First-principles data

Calculations on La3In2Ge4 (space group C2/m) with WC yield a DOS near E_F (about ±0.2 eV) of 0.449 states/eV per atom.
Calculations on LiNbO3-type zinc metagermanate (at 4.5 GPa) with r²SCAN yield a hole eff. mass (directional harmonic avg.) of 2.449 m0.
Calculations on Mg2ZnCdSeTe3 (space group Pm) with MACE-MPA-0 (machine-learned potential) yield a V/N of 32.1 A^3/atom.
With SevenNet-0 (machine-learned potential), we obtain for NbPtAg3Pd (space group P1, no. 1) a shear modulus (VRH average) of 35.60 GPa, a VRH-averaged elastic modulus E of 99.13 GPa, a largest normal-mode wavenumber at the simulation cell's Brillouin-zone center of 200.9 cm-1, an energy relative to the ordered Pm structure of 0.205 meV atom⁻¹, a polycrystalline Poisson's ratio ν (Hill average) of 0.392 and a longitudinal wave velocity of the polycrystalline aggregate of 4.125 km/s.
With HSE06, we obtain for InAlPSb (space group P-4m2, no. 115) a computed smallest direct gap of 0.951 eV.
With rVV10, we obtain for C14H24N2NiO15P4 (space group C2/c, no. 15) a total magnetic moment per atom of 0.03 μB/atom.
Calculations on neptunium (space group P4/nmm, no. 129) with PBEsol yield a V/N of 17.7 A^3/atom. In the lab, Np (Pnma) shows a volume of 19.22 Å³/atom (diffraction).
Calculations on Ni4Ru3Al (space group Pmmm, no. 47) ((001)-plane biaxial strain: +1.5%) with MGGAC yield a DOS near E_F (about ±0.2 eV) of 1.156 states/eV per atom.
Calculations on Mn5B2Ga (space group I4/mcm) with SevenNet-0 (machine-learned potential) yield a shear modulus (VRH average) of 54.15 GPa, a VRH-averaged elastic modulus E of 147.1 GPa, an elastic tensor component C11 of 255.6 GPa, an elastic tensor component C12 of 175.2 GPa, an elastic tensor component C13 of 133.0 GPa and an elastic tensor component C33 of 199.6 GPa.
Calculations on Sr2Ni3Sb4 (space group P-4m2, no. 115) with r²SCAN yield a formation energy per atom of -0.60 eV atom⁻¹.
With HSE06, we obtain for Cd2ZnS2Te (space group P3m1, no. 156) (-1.5% strain applied along the [1-100] axis) a computed VBM–CBM gap of 0.43 eV.
Calculations on C8H4Sb2 (space group P2_1/c, no. 14) with rVV10 yield a V/N of 16.3 A^3/atom.
With r²SCAN, we obtain for Ca2Li5Al2 (space group P4/mmm, no. 123) (remark: doubtful) a unit-cell edge length c of 8.246 Å.
Calculations on C7H4BrNS (space group P2_1, no. 4) with HSE06+D3 yield a computed smallest direct gap of 3.452 eV.
With PBEsol, we obtain for AgCuHgGeTe4 (space group I-4, no. 82) a formation energy per atom of -0.07 eV atom⁻¹.
With r²SCAN, we obtain for CsRb3Cd4O2Se4 (space group P1, no. 1) a computed smallest direct gap of 1.869 eV.
With WC, we obtain for ordered GaP0.25As0.75 (space group Amm2, no. 38) a computed VBM–CBM gap of 0.59 eV. In experiments on GaP0.25As0.75 (alloy, F-43m), the band gap is 1.72 eV (film, photoluminescence).
With evGW0@r2SCAN, we obtain for Ba4Sr3MgSn4 (space group Pm, no. 6) a computed VBM–CBM gap of 0.27 eV.
Calculations on Pb4SnSe3Te2 (space group I4mm) (+1% biaxial strain in the (001) plane) with PET-OMAD-S (machine-learned potential) yield a V/N of 30.7 A^3/atom.
Calculations on Ni2Ru (space group P2/m, no. 10) with r²SCAN yield a DOS near E_F (about ±0.2 eV) of 1.294 states/eV per atom, a spin polarisation of the electronic states near the Fermi level of -31.51 % and a maximum spin magnetic moment on a single atom of 0.727 μ_B.
Calculations on Zn2In2GaGe (space group P-1, no. 2) (P-1 atomic arrangement with 67% mixed pairs) with PBEsol yield a DOS near E_F (about ±0.4 eV) of 0.366 states/eV per atom, a shear modulus (VRH average) of 17.10 GPa, a VRH-averaged elastic modulus E of 46.83 GPa, a largest normal-mode wavenumber at the simulation cell's Brillouin-zone center of 188.9 cm-1, an energy relative to the ordered P1 structure of 3.967 meV atom⁻¹ and a polycrystalline Poisson's ratio ν (Hill average) of 0.369.
With HSE06+D3, we obtain for BiGaO3 (space group P4mm, no. 99) a lattice constant a of 3.655 Å, a unit-cell edge length c of 4.758 Å, a density ρ of 8.535 g/cm3 and a mean nearest-neighbour (NN) spacing of 1.966 Å.
Calculations on IrCo3Ni2 (space group Amm2) with PBEsol yield a longitudinal wave velocity of the polycrystalline aggregate of 5.814 km/s, a polycrystalline transverse sound velocity of 3.107 km/s and a Debye temperature from elastic constants of 462.3 K.
With PET-OMat-S (machine-learned potential), we obtain for CaPt2ZnGe (space group P4/nmm, no. 129) a minimum optical phonon frequency ω_min at the Γ point (imaginary modes negative) of 45.13 cm-1.
Calculations on Hg2Cd2S3Se (space group Pmm2, no. 25) with WC yield a V/N of 26.0 A^3/atom.
Calculations on TlCuCdS2 (space group P2/c, no. 13) with PBEsol yield a Debye temperature from elastic constants of 144.9 K.
With r2SCAN+D3(BJ), we obtain for C5H8NO3PS (space group P21/c) (at 1.5 GPa) (remark: without LO-TO splitting) an ω_max(Γ) of 3228 cm-1.
With HSE06, we obtain for MgHg2S3 (space group Cc, no. 9) (-1.2% strain applied along the [010] axis) a lattice constant a of 7.181 Å, a b of 12.22 Å, a unit-cell edge length c of 7.206 Å, a density ρ of 5.837 g/cm3, a mean nearest-neighbour (NN) spacing of 2.485 Å and a min. S–1NN distance of 2.444 Å.
With r2SCAN+D3(BJ), we obtain for As4Te2S (space group R-3m, no. 166) a K_0 of 36 GPa.
With MS0, we obtain for Ag7Ga2 (space group P-3m1) a DOS near E_F (about ±0.2 eV) of 0.266 states/eV per atom.
With rev-vdW-DF2, we obtain for Mo2WSe6 (space group C2/m, no. 12) a formation energy per atom of -0.42 eV atom⁻¹.
Calculations on Ta5Mo2 (space group R-3m) with WC yield a DOS near E_F (about ±0.2 eV) of 0.985 states/eV per atom.